Crystal	Symmetry	System	Theory	Remark	Volume [Å³/atom]	experimental value
tetragonal TiW	P4/nmm	-	EAM (force field)	-	16.7	-
cubic AlNi2Ta	Fm-3m	-	HSE06	-	13.1	-
triclinic H4In3Se4Tl	P1	-	rVV10	-	25.2	-
ZrHfN2	R-3m	-	r²SCAN	-	11.8	-
rocksalt scandium monosulfide	-	-	SevenNet-0 (machine-learned potential)	-	17.8	volume 17.23 Å³/atom (diffraction)
orthorhombic AtCl3	Cmc21	-	rVV10	doubtful: it relaxed to a cell whose proportions differ from the given one's by over 8%	30.8	-
In5PAsSb3	Imm2	at 1 GPa	HISS+SOC	-	30.5	-
tetragonal Au4BrClRb6	I4/mmm	-	r²SCAN	-	34.0	-